First-principles data

BEEF-vdW gives cubic antiperovskite Ca3GeO (space group Pm-3m) a volume per atom of 21.6 A^3/atom. In experiments on it, the volume is 21.14 Å³/atom (diffraction).
PBEsol predicts that CuBTe2 (space group I-42d) (remark: doubtful) has a static dielectric constant ε<sub>0</sub> of 12.6.
r2SCAN+D3(BJ) gives MgThIBr5 (space group Cm) (remark: doubtful) a conduction-band effective mass of 4.71 m_0.
r2SCAN gives ScYN<sub>2</sub> (space group P-3m1) a heat of formation of -2.07 eV atom⁻¹.
LDA predicts that BaSbAsO<sub>6</sub> (space group P312) has a calculated electronic band gap of 3.30 eV.
r2SCAN gives HfTi2V6Mn3 (space group Immm) a density of states N(E) averaged over approximately E<sub>F</sub> ± 0.4 eV of 0.978 states/eV per atom.
r2SCAN gives ordered In<sub>0.4</sub>Ga<sub>0.4</sub>Al<sub>0.2</sub>Sb (space group R3m) a min. optical phonon freq. at Γ (imag. as negative) of 28.43 cm^-1, a Tr(κ<sub>L</sub>)/3 at 300 K of 13.20 W/mK, a phonon thermal conductivity perpendicular to the c-axis at 300 K of 15.01 W/mK and a mean κ<sub>lat</sub> of the monoisotopic crystal at T = 300 K of 13.36 W/mK.
PBEsol predicts that GeHfO<sub>3</sub> (space group R3m) has an elastic-constant Debye temperature T<sub>D</sub> of 353.5 K.
SevenNet-0 (machine-learned potential) predicts that Ba<sub>2</sub>AgAuAs<sub>2</sub> (space group P-6m2) has a min. optical phonon freq. at Γ (imag. as negative) of 44.36 cm^-1.
PBEsol gives CaYCo2Ge2 (space group P-3m1) a density of states N(E) averaged over approximately E<sub>F</sub> ± 0.2 eV of 0.817 states/eV per atom, an isotropic shear modulus μ (Hill approximation) of 34.11 GPa, an aggregate Young's modulus Y (VRH) of 90.35 GPa, an elastic stiffness constant C<sub>11</sub> of 161.3 GPa, an elastic stiffness constant C<sub>12</sub> of 88.47 GPa and an elastic stiffness constant C<sub>13</sub> of 70.31 GPa.
PBEsol predicts that KSeO2H (space group P21/m) has a min. optical phonon freq. at Γ (imag. as negative) of 55.14 cm^-1, an average high-frequency dielectric constant of 3.187 and a static refractive index n(0) averaged over directions of 1.785.
LDA predicts that Ti<sub>2</sub>AlC (space group R3m) has a density of states N(E) averaged over approximately E<sub>F</sub> ± 0.2 eV of 0.366 states/eV per atom and a Fermi velocity averaged over the Fermi surface of 3.927 10⁵ m/s.
MACE-MPA-0 (machine-learned potential) predicts that BaPd<sub>2</sub>Sn<sub>2</sub> (space group C2/m) (+2.4% uniaxial strain parallel to [100]) has an elastic strain energy of 2.167 meV per atom and a uniaxial tensile stress (negative in compression) of 1.077 GPa.
PBEsol predicts that PbCd3TeSSe2 (space group Cm) (at the lattice parameters of PbZn3TeSSe2) (remark: doubtful: a control may not isolate what it is meant to, or may not be quite as described) has an average high-frequency dielectric constant of 10.61.
rSCAN predicts that ordered CaS<sub>0.5</sub>Se<sub>0.5</sub> (space group R-3m) (biaxially strained by +1.5% in the (0001) plane) has a calculated electronic band gap of 2.59 eV.
DD-r2SCANH predicts that SrCdSbH (space group P3m1) has a calculated minimum direct band gap of 2.019 eV.
HSE06 gives HgMgSe2 (space group Pmc21) (+2.4% biaxial strain in the (001) plane) a min. optical phonon freq. at Γ (imag. as negative) of 24.47 cm^-1.
MS-PBEl gives Ba<sub>2</sub>SnPbO<sub>6</sub> (space group Fm-3m) a calculated electronic band gap of 0.00 eV.
HSE06 gives ordered Mg<sub>0.25</sub>Cd<sub>0.75</sub>Te<sub>0.5</sub>S<sub>0.25</sub>Se<sub>0.25</sub> (space group Pm) a calculated electronic band gap of 1.84 eV.
PET-OMAD-S (machine-learned potential) predicts that SrYAl<sub>4</sub> (space group F-43m) has a min. optical phonon freq. at Γ (imag. as negative) of 131.7 cm^-1.
HSE06 gives NbSTe (space group P3m1) (keeping the VSTe lattice) a density of states N(E) averaged over approximately E<sub>F</sub> ± 0.2 eV of 0.648 states/eV per atom.
B1WC gives Cd<sub>2</sub>ZnS<sub>2</sub>Te (space group Imm2) a calculated electronic band gap of 1.33 eV.
MACE-MPA-0 (machine-learned potential) gives ordered Ba<sub>0.5</sub>Sr<sub>0.5</sub>NiSi (space group P4mm) a heat of formation of -0.46 eV atom⁻¹.
PBEsol predicts that HgGeF6 (space group R-3) has a volume per atom of 13.8 A^3/atom.